## Al5AsSb4 [R3m]
SG4 results
electron band mass: 0.11 m_0

## NiGe [Pmmn]
DFT (PBEsol) results
volume per atom: 12.8 Å³/atom
experiment: NiGe (Pnma): volume = 13.40 Å³/atom (diffraction)

## CdPbF6 [R-3], +3% biaxial strain in the (0001) plane, other dimensions held
hybrid DFT (HSE06) results
remark: doubtful: it relaxed to a cell whose proportions differ from the given one's by over 8%
calculated minimum direct band gap: 4.091 eV
ΔE vs. the undeformed cell: 1.664 meV per atom
mean in-plane normal stress in the tension-positive convention: 0.489 GPa

## orthorhombic Ti₃MoC₂N₂ [Cmmm, No. 65]
r2SCAN-L results
mean density of states in a window of roughly ±0.2 eV centred on EF: 0.360 states/eV per atom

## tetragonal barium palladium indium silicide BaPdInSi₂ [I4mm, No. 107]
DFT (PBEsol) results
lowest optical-branch frequency at the BZ center (negative for an imaginary mode): 54.03 cm^-1
phonon-limited basal-plane resistivity at room temperature: 27.54 μΩ cm
c-axis electron-phonon resistivity at room temperature: 23.64 μΩ cm
electron-phonon interaction constant lambda: 0.401
electronic mean free path at room temperature: 8.626 nm

## CsKAuSb [P21/m], at 2 GPa
DFT (PBEsol) results
volume per atom: 33.0 Å³/atom

## orthorhombic scandium indium telluride ScInTe₃ [Cmc2₁, No. 36]
optB88-vdW results
remark: doubtful: it includes the strain energy of another functional's geometry
heat of formation: -0.79 eV per atom

## rhombohedral In₂Al₅As₄P₃ [R3m, No. 160]
DFT-LDA results
hole effective mass (harmonic mean over directions): 0.307 m_0

## monoclinic potassium gold copper selenide K₂AuCuSe₂ [C2/m, No. 12]
SevenNet-0 (machine-learned potential) results
lowest optical-branch frequency at the BZ center (negative for an imaginary mode): 21.86 cm^-1

## Hf6NiGa2 [P-62m]
optB86b-vdW results
calculated bandgap: 0.00 eV

## SrPdSb [P63/mmc]
PET-OMAD-S (machine-learned potential) results
heat of formation: -0.89 eV per atom

## stannite-type copper zinc germanium selenide, -3.6% uniaxial strain along [100]
DFT (r2SCAN) results
ΔE vs. the undeformed cell: 4.420 meV per atom
uniaxial stress (tension positive): -1.742 GPa

## monoclinic monocalcium aluminate [P2₁/m, No. 11], -0.8% biaxial strain in the (001) plane
DFT (r2SCAN) results
ΔE vs. the undeformed cell: 1.744 meV per atom
mean in-plane normal stress in the tension-positive convention: -3.422 GPa

## orthorhombic intermetallic TaNi₂ [Cmmm, No. 65]
PET-OMat-S (machine-learned potential) results
volume per atom: 13.1 Å³/atom
experiment: TaNi2 (I4/mmm): volume = 13.11 Å³/atom (diffraction)

## tetragonal intermetallic Mn₃MoCo₄ [I4/mmm, No. 139]
DFT (PBEsol) results
remark: doubtful
density: 9.392 g/cm3
average nearest-neighbor distance ⟨dNN⟩: 2.494 Å
cell length a: 4.991 Å
length of lattice vector c: 7.048 Å
avg. distance from Mo to its 12 NNs: 2.494 Å
avg. distance from Mn to its 12 NNs: 2.494 Å

## orthorhombic intermetallic RuCu₃ [Pmmm, No. 47]
DFT (r2SCAN) results
density: 9.979 g/cm3
average nearest-neighbor distance ⟨dNN⟩: 2.486 Å
cell length a: 2.486 Å
lattice parameter b: 3.718 Å
length of lattice vector c: 5.252 Å
average of the 12 shortest interatomic distances from the Cu site: 2.576 Å

## rhombohedral Al₇As₅Sb₂ [R3m, No. 160], at 1.5 GPa
hybrid DFT (HSE06) results
lowest optical-branch frequency at the BZ center (negative for an imaginary mode): 37.10 cm^-1

## AlBN2 [Pmc21], at 6 GPa
M05 results
calculated minimum direct band gap: 7.188 eV

## A15 Zr₃Sn [Pm-3n, No. 223]
r2SCAN-L results
mean density of states in a window of roughly ±0.2 eV centred on EF: 1.399 states/eV per atom

## C54 TiGe2 [Fddd], +1% biaxial strain in the (001) plane, other dimensions held
DFT-LDA results
lowest optical-branch frequency at the BZ center (negative for an imaginary mode): 87.22 cm^-1

## LiCdPTe4 [I-4]
DFT (PBEsol) results
volume per atom: 32.3 Å³/atom

## CuAlI4 [I-4]
DFT (r2SCAN) results
cell length a: 6.307 Å
length of lattice vector c: 11.42 Å
density: 4.373 g/cm3
average nearest-neighbor distance ⟨dNN⟩: 2.572 Å

## hexagonal lutetium tantalum nitride LuTaN₂ [P6₃/mmc, No. 194]
DFT (r2SCAN) results
lowest optical-branch frequency at the BZ center (negative for an imaginary mode): 86.76 cm^-1

## stannite CZTSe, -1.6% uniaxial strain along [110]
DFT (PBEsol) results
remark: without LO-TO splitting
ω_max(Γ): 225 cm^-1
experiment: unstrained Cu2ZnSnSe4 (I-4): highest zone-centre phonon = 236 cm⁻¹ (powder, Raman)